DFT results

- NaSbF6 (Fm-3m, cubic): HSE06 calculated energy band gap 7.3 eV
- NbWS2Se2 (P-6m2, hexagonal): PBE+D3(BJ) V/N 19 A^3/atom
- B2 NiMn (Pm-3m, cubic): PBE net magnetization 0.0 Bohr magnetons per atom
- BaZrS3 (P3m1): PBEsol V/N 25 A^3/atom
- MgCd2SeTe2 (P3m1): PBEsol ΔHf -0.6 eV/atom
- cubic RbGeBr3: LDA calculated minimum direct band gap 0.196 eV
- fluorite-type BaBr2 (Fm-3m, cubic): PBE calculated energy band gap 4.5 eV
- ZnMn2Te4 (Fd-3m, cubic): PBEsol net magnetization 1.1 Bohr magnetons per atom
- Nb4CdAlC2 (P-6m2): PBE electronic DOS in a window of about ±0.2 eV centered on the Fermi energy 0.426 states/eV per atom
- BaSrTi2O6 (Pm): PBE shortest bond length from Ba to its first coordination sphere 2.793 Å, longest center-to-vertex distance in the Ba coordination polyhedron 3.023 Å
- CoCuGe2 (Pmn21), +1% biaxial strain in the (100) plane, other dimensions held: PBE electronic DOS in a window of about ±0.2 eV centered on the Fermi energy 0.411 states/eV per atom
- TiO2 (Pnma): Buckingham (force field) (remark: doubtful: it relaxed to a cell whose proportions differ from the given one's by over 8%) V/N 17 A^3/atom [experiment: TiO2 (P42/mnm): volume = 10.39 Å³/atom (diffraction)]
- Hg5S4Te (I-4m2, tetragonal): PBEsol V/N 27 A^3/atom
- Zn3InGaO6 (R3m, rhombohedral): LDA calculated energy band gap 1.2 eV [experiment: Zn3InGaO6 (amorphous): optical gap = 2.95 eV (298 K, nominal target composition, film Zn content differs, Tauc plot)]
- Y2ScGaN4 (R-3m): PBE elastic stiffness coefficient c13 84.65 GPa, elastic stiffness coefficient c33 343.9 GPa, elastic stiffness coefficient c44 73.23 GPa
- RuPdNiSi6 (P3m1, trigonal): PET-OMat-S (machine-learned potential) VRH shear modulus G 24.11 GPa, Hill-averaged Young's modulus 68.44 GPa, elastic stiffness coefficient c11 176.7 GPa, elastic stiffness coefficient c12 118.1 GPa, elastic stiffness coefficient c13 132.5 GPa, elastic stiffness coefficient c33 158.1 GPa